PrFe(CN)6·4H2O (Cmcm): calculated and measured properties

Volume: expt.: 12.84 Å³/atom (173 K, diffraction) | calculated: r²SCAN+rVV10 12.49 Å³/atom